Computed values

formula & space group & theory & calculated band-gap energy [eV] & observed \\
\hline
K$_{2}$CuP & Cmcm, no. 63 & HSE06 hybrid DFT & 1.90 & - \\
Cs2MgHfTe4 & C222 & HSE06 hybrid DFT & 2.37 & - \\
KSrRuO$_{4}$ & Cmcm, no. 63 & r2SCAN meta-GGA & 0.46 & - \\
rock-salt MnO & Fm-3m & r2SCAN+U+rVV10 & 2.07 & band gap 3.6 eV (298 K) \\
MgBeTe$_{2}$ & Pna2$_{1}$, no. 33 & r2SCAN meta-GGA & 2.97 & - \\
MnCrWO$_{6}$ & Pc, no. 7 & r2SCAN+U & 1.23 & - \\
CeHg$_{2}$F$_{8}$ & I$\bar{4}$2m, no. 121 & HSE06 hybrid DFT & 3.68 & - \\
NaYO2 & C2/c & DD-r2SCANH with spin-orbit coupling & 7.47 & - \\
Tl$_{2}$PtAs$_{2}$S$_{6}$ & P$\bar{3}$, no. 147 & HSE06 hybrid DFT & 1.52 & - \\
MoTe2 & P-6m2 & HSE06 hybrid DFT & 1.46 & MoTe2 (2H hexagonal, P63/mmc): band gap 0.83 eV \\
ZrVF6 & P4/mmm & r2SCAN+U & 1.12 & - \\
cubic cesium metatantalate & - & HSE06 hybrid DFT & 3.11 & - \\
NeLaOBr & P4/nmm, no. 129 & HSE06 hybrid DFT & 5.65 & - \\
Cs$_{2}$BiInF$_{6}$ & C2/m, no. 12 & r2SCAN meta-GGA & 1.52 & - \\
Cs$_{2}$K$_{4}$AsP & P4/mmm, no. 123 & HSE06 hybrid DFT & 1.89 & - \\
Rh2BiTe & P-6m2 & r2SCAN meta-GGA & 0.00 & - \\